Calculated properties

formula  space group  system  functional  remark  computed electronic band gap [eV]  lab value
GeSi<sub>2</sub>O<sub>6</sub>  C2  -  HSE06@PBE  -  6.9  -
Ba<sub>2</sub>OTe  R-3m  (11-20)-plane biaxial strain: +1.5%, cell clamped out of plane  LDA  -  0.9  unstrained Ba2OTe (P4/nmm): optical gap 3.0 eV (approximate value)
Heusler FeCo<sub>2</sub>Ge  Fm-3m  -  vdW-DF-cx  -  0.0  -
In<sub>2</sub>AlGaO<sub>6</sub>  Cm  biaxially strained by +0.8% in the (001) plane  PBEsol  -  1.7  -
Mg<sub>2</sub>CdZn<sub>3</sub>O<sub>6</sub>  R3  +1.2% uniaxial strain parallel to [0001]  HSE03  -  2.7  -
ZnO  -  two-dimensional structure  PBE0@PBE  -  3.2  -
post-perovskite CaPtO<sub>3</sub>  -  -  HSE03  -  2.9  -
delta-CsPbI<sub>3</sub>  Pnma  +1.2% [001]/[010] shear strain  PBEsol  -  2.4  -
ordered In<sub>0.75</sub>Al<sub>0.25</sub>P  P-43m  -  WC  -  1.2  In0.75Al0.25P (alloy, P63mc): band gap 2.05 eV (nanostructure, 300 K, cathodoluminescence)
HfSi<sub>4</sub>C<sub>5</sub>  P3m1  -  optB88-vdW  -  1.1  -
CsCl-type FeAl  -  biaxially strained by -2% in the (110) plane  PBEsol  -  0.0  unstrained FeAl (Pm-3m): band gap 0 eV (metallic, no gap)
ordered Ge<sub>0.8</sub>Si<sub>0.2</sub>  Imma  (010)-plane biaxial strain: -2.25%, cell clamped out of plane  PBEsol  doubtful: the gap is so narrow that the bands may be crossed or inverted  0.1  unstrained Ge0.8Si0.2 (diamond, random alloy, Fd-3m): band gap 0.85 eV (300 K)
W2SSe3  P3m1  -  PBE+D3(BJ)  -  0.8  -
Ba<sub>2</sub>ZrSnO<sub>6</sub>  Fm-3m  under 2 GPa  HSE06@PBE  -  6.2  BaZr0.5Sn0.5O3 (alloy, Pm-3m) at ambient pressure: band gap 4.2 eV (UV-vis diffuse reflectance at room temperature)
WTiO<sub>4</sub>  Cmmm  biaxially strained by -0.75% in the (001) plane  PBE  -  0.0  -
ScInYGaN<sub>4</sub>  P2/m  -  WC  -  0.2  -